UMoB4 [Pbam, #55]; r²SCAN (remark: the magnetic order is undecided); net magnetic moment 0.29 μB/atom
Au2ReCl6 [P21/m]; r2SCAN+rVV10; largest atomic moment 1.64 μB; magnetisation 0.14 T; size of the spin polarisation at Fermi level 10 %; lead of parallel spins over the best other order 0.0 meV per magnetic atom
Na2BeSi5 [I-42d, #122]; PBE; net magnetic moment 0.00 μB/atom
LiCu3O4 [Pm-3n], compare: mixture; LDA; theoretical band gap in LDA 0.00 eV
Fe2V2O5F3 [Amm2, #38]; r2SCAN+U; largest atomic moment 3.71 μB; magnetisation 0.00 T; lead of parallel spins over the best other order -18 meV per magnetic atom
SrC6 [P6_3/mmc, #194]; r²SCAN; net magnetic moment 0.00 μB/atom
MnF3 [I4/mcm, #140]; r2SCAN+U; largest atomic moment 3.47 μB; magnetisation 0.84 T; size of the spin polarisation at Fermi level 100 %; lead of parallel spins over the best other order 123.5 meV per magnetic atom; vs measured: MnF3 (monoclinic, C2/c): ordered moment 4 μB (for Mn, neutron diffraction)
Ag3CuF6 [R-3]; r2SCAN+rVV10; largest atomic moment 1.07 μB; magnetisation 0.00 T; lead of parallel spins over the best other order -19.9 meV per magnetic atom
Co2GaAl [Fm-3m, #225]; r²SCAN; formation energy -0.36 eV/atom
BaGaSn [P-6m2, #187]; r²SCAN; formation energy -0.68 eV/atom
BaSn3S4 [Pm]; r2SCAN+rVV10; density 4.96 g/cm³; energy above competing phases 36 meV/atom; cohesive energy 4.11 eV/atom
Hg [I4/mcm, #140]; r²SCAN; volume 29.1 Å³/atom; vs measured: Hg (P21/c): volume 45.13 Å³/atom (diffraction)
Hf3InN [Pm-3m]; r²SCAN; volume 17.6 Å³/atom
AgAuTe [Pc, #7]; r2SCAN+rVV10; formation energy -0.07 eV/atom
TiWB2 [Amm2]; PBE; density 10.17 g/cm³; energy above competing phases 12 meV/atom; cohesive energy 7.33 eV/atom; states at Fermi level 0.20 per eV per atom
SrCaSnS4 [Ama2, #40]; r2SCAN+rVV10; volume 25.9 Å³/atom
LiAgBe4 [F-43m, #216]; r²SCAN; net magnetic moment 0.00 μB/atom
TiRuBe2 [Fm-3m, #225]; r²SCAN; volume 11.3 Å³/atom
AlCrF5 [C2/m, #12]; r2SCAN+U+rVV10; formation energy -3.36 eV/atom
Rb4RhO5 [I4, #79]; r²SCAN (remark: the magnetic order is undecided); largest atomic moment 1.11 μB; magnetisation 0.00 T; lead of parallel spins over the best other order 0.0 meV per magnetic atom
Si16Sb8As30Te9 [P-3]; r2SCAN+rVV10; theoretical gap's slope with the logarithm of the volume 7.83 eV; gap's slope with pressure -350.6 meV per GPa; theoretical least direct gap's slope with the logarithm of the volume 7.83 eV
Cu2ZnGeTe4 [I-42m, #121]; r2SCAN+rVV10; volume 26.8 Å³/atom
Na4SnO4 [P-1, #2]; PBE; volume 15.3 Å³/atom; vs measured: volume 15.05 Å³/atom (293 K, diffraction)
CuMnCrO4 [Imma]; r²SCAN; density 5.51 g/cm³; energy above competing phases -1 meV/atom; cohesive energy 5.01 eV/atom